Benchmark for C3H4N9O3Rb (P-1)

### Volume
| source | value | notes |
|---|---|---|
| r²SCAN+rVV10 | 11.38 Å³/atom | calculated |
| measured | 12.07 Å³/atom | 100 K, diffraction |